Simulation summary

Q: What does r²SCAN give for YWFe6Co5 in Imm2?
A: The net spin moment is 1.80 μB per atom.

Q: What does r2SCAN+rVV10 give for KAs in P212121?
A: The cell volume per atom is 30.5 Å³ per atom.
When it is measured, the volume is 34.11 Å³/atom (diffraction).